DFT results

Q: What does r2SCAN meta-GGA give for BeIn2SnAs2P2 (Fmm2, #42)?
A: The volume is 24 Å³/atom.

Task: estimate the r²SCAN+rVV10 result for MgRhBi (F-43m).
Answer: density 8.80 g/cm³, energy above competing phases 45 meV/atom, cohesive energy 3.72 eV/atom and states at Fermi level 0.58 per eV per atom

Task: estimate the r²SCAN with the gap of HSE06, with independent particles result for Na16In4SiTe12 (I23).
Answer: film's extinction coefficient k at 248 nm 1.67 and film's refractive index n at 248 nm 2.58

Q: What does r2SCAN meta-GGA give for BaCo2Ge2 (001) (I4/mmm, #139)?
A: The surface energy is 0.8 J/m2.

Task: estimate the r²SCAN+U result for Cu2TiO4 (Imma, #74).
Answer: energy of formation -1.8 eV/atom

Task: estimate the r2SCAN meta-GGA result for NaBO2 (sodium metaborate) (P6_3/m, #176).
Answer: calculated band gap 4.5 eV

Q: What does r2SCAN meta-GGA give for K8LiTe (P3m1, #156)?
A: The phonon-limited resistivity at 300 K along the best direction in r2SCAN is 5.02 μΩ cm, the ratio of the highest to the lowest resistivity by direction in r2SCAN is 20.77, the phonon-limited resistivity at 77 K by Ziman's formula in r2SCAN is 1.68 μΩ cm, the rise of the phonon-limited resistivity with temperature at 300 K in r2SCAN is 0.340 % per K, the Drude lifetime of the electrons at 300 K in r2SCAN is 63.9 fs and the plasma energy in r2SCAN is 3.23 eV.

Task: estimate the r²SCAN+rVV10 result for the (10-14) surface of calcite-type GaBO3 (R-3c).
Answer: surface energy 1.1 J/m2

Task: estimate the r²SCANh result for ScNb3O6 (P6_3/mcm, #193).
Answer: calculated least direct gap 1.65 eV, calculated band gap with spin-orbit coupling 1.61 eV, density 5.92 g/cm³ and energy above competing phases -47 meV/atom

Task: estimate the r²SCAN+U result for Mn23SbO48 (Cmmm).
Answer: calculated band gap 0.0 eV

Experiment gives ZnGa2GeN4 (alloy, P63mc) a band gap of 3.02 eV.
Task: estimate the HSE06 hybrid DFT result for ZnGa2GeN4 (Pmn2_1, #31).
Answer: calculated band gap 3.2 eV

Q: What does r2SCAN meta-GGA give for wurtzite GeSi?
A: The electronic permittivity by r2SCAN is 12.55.